First-principles data

| Crystal | Space group | experiment | Theory | Cell volume per atom [A^3/atom] |
|---|---|---|---|---|
| RuMoNbZr | F-43m | - | LDA | 16 |
| Al8Sb5As3 | R3 | - | AM05 | 24 |
| CsCl-type GaRh | - | volume = 13.55 Å³/atom (diffraction) | GGA-PBEsol | 13 |
| ErRbK$_{2}$I$_{6}$ | R3 | - | GGA-PBEsol | 47 |